DFT results

orthorhombic MoCr3B4 [Amm2, orthorhombic]
functional: GGA-PBE
remark: doubtful: it includes the strain energy of another functional's geometry
formation energy: -0.48 eV/atom

Co4SbAs3S4 [R3]
functional: GGA-PBEsol
formation energy: -0.52 eV/atom

trigonal Hf2Se3S [P-3m1, trigonal]
functional: rev-vdW-DF2
formation energy: -1.49 eV/atom

SrZrAl2Ge2 [Imm2]
functional: PET-OMAD-S (machine-learned potential)
formation energy: -0.37 eV/atom

orthorhombic Sn3Ge3Se3TeS2 [Amm2, orthorhombic]
functional: PET-OMAD-S (machine-learned potential)
formation energy: -0.28 eV/atom

Ta3NbN4 [Cmm2]
functional: PET-MAD-S 1.6+D3(BJ) (machine-learned potential)
formation energy: -1.42 eV/atom

orthorhombic In5AlAs4P2 [Pmm2, orthorhombic]
functional: GGA-PBEsol
formation energy: -0.23 eV/atom

tetragonal BaNi2PAs [I4mm, tetragonal]
functional: LDA
remark: doubtful: it includes the strain energy of another functional's geometry
formation energy: -0.79 eV/atom

monoclinic InGa2AlSb3As [Cm, monoclinic]
functional: r²SCAN
formation energy: -0.26 eV/atom

TaWO4 [Cmmm]
functional: GGA-PBE
remark: doubtful: it includes the strain energy of another functional's geometry
formation energy: -2.20 eV/atom

orthorhombic MgZn3S3Se [Amm2, orthorhombic]
functional: GGA-PBE
formation energy: -0.93 eV/atom

monoclinic La2TaSbO8 [Cm, monoclinic]
functional: r²SCAN
formation energy: -3.04 eV/atom

CsTlClI [P4mm]
functional: MACE-MPA-0+D3(BJ) (machine-learned potential)
formation energy: -1.51 eV/atom

orthorhombic Ti4Ta2HfVSi8 [Cmmm, orthorhombic]
functional: AM05
formation energy: -0.51 eV/atom

trigonal Al2NP [P3m1, trigonal]
functional: GGA-PBEsol
formation energy: -0.68 eV/atom

trigonal W2MoN3 [P3m1, trigonal]
functional: r²SCAN
formation energy: -0.16 eV/atom

rhombohedral GaInO3 [R-3, rhombohedral]
functional: LDA
remark: doubtful: it includes the strain energy of another functional's geometry
formation energy: -2.02 eV/atom

tetragonal Zr2PdZn [P4/mmm, tetragonal]
functional: PET-OMat-S (machine-learned potential)
formation energy: -0.43 eV/atom

Ni4GeSi3 [R3]
functional: r²SCAN
formation energy: -0.29 eV/atom

monoclinic NaOH
functional: PBE+D3
remark: doubtful: it includes the strain energy of another functional's geometry
formation energy: -1.45 eV/atom
lab value: NaOH (rhombic, Cmcm): formation enthalpy = -425 kJ/mol (298 K)

rhombohedral In5P4As [R3m, rhombohedral]
functional: PET-OMat-S (machine-learned potential)
formation energy: -0.23 eV/atom

monoclinic ZrTiO4 [P2/c, monoclinic]
functional: PW91
remark: doubtful: it includes the strain energy of another functional's geometry
formation energy: -3.28 eV/atom
lab value: ZrTiO4 (alloy, Pbcn): formation enthalpy = -2024 kJ/mol (298.15 K, oxide-melt solution calorimetry)

ilmenite MgTiO3
functional: RPBE
remark: doubtful: it includes the strain energy of another functional's geometry
formation energy: -2.76 eV/atom
lab value: formation enthalpy = -1573 kJ/mol (geikielite, rhombohedral, 298 K)

HfNiSi [F-43m]
functional: rSCAN
remark: doubtful: it includes the strain energy of another functional's geometry
formation energy: -0.86 eV/atom

SiGe5 [P21]
functional: RPBE
formation energy: 0.18 eV/atom

monoclinic ZrSnS2Se2 [Pm, monoclinic], two-dimensional crystal, 1 layer thick
functional: MACE-MPA-0+D3(BJ) (machine-learned potential)
formation energy: -0.84 eV/atom

tetragonal Ba2HfO4 [I4/mmm, tetragonal]
functional: GGA-PBE
formation energy: -3.12 eV/atom

monoclinic Ba4Zn2Bi3Sb [Cm, monoclinic]
functional: PET-OMAD-S (machine-learned potential)
formation energy: -0.78 eV/atom

monoclinic Sn3S4Se2 [C2/m, monoclinic]
functional: rVV10
remark: doubtful: it includes the strain energy of another functional's geometry
formation energy: -0.41 eV/atom

monoclinic SnSi11 [Cm, monoclinic]
functional: GGA-PBE
remark: doubtful: it includes the strain energy of another functional's geometry
formation energy: 0.06 eV/atom

wurtzite ZnS
functional: LDA
formation energy: -0.94 eV/atom
lab value: ZnS (phase not stated): formation enthalpy = -48.5 kcal/mol (298 K)

Al5SbP2As2 [P1]
functional: r²SCAN
remark: doubtful: it includes the strain energy of another functional's geometry
formation energy: -0.57 eV/atom